First-principles data

| formula | space group | case | observed | theory | mean atomic volume [Å^3/atom] |
|---|---|---|---|---|---|
| CF₅NS₂ | P1̄ | under 3 GPa | CF5NS2 (P-1) at ambient pressure: volume 15.72 Å³/atom (diffraction) | rVV10 | 12.7 |